How well do first-principles methods describe Na2HP3O9 (P-1)?

Volume. Experiment gives 12.55 Å³/atom (diffraction). Calculations give 11.88 Å³/atom with r2SCAN meta-GGA.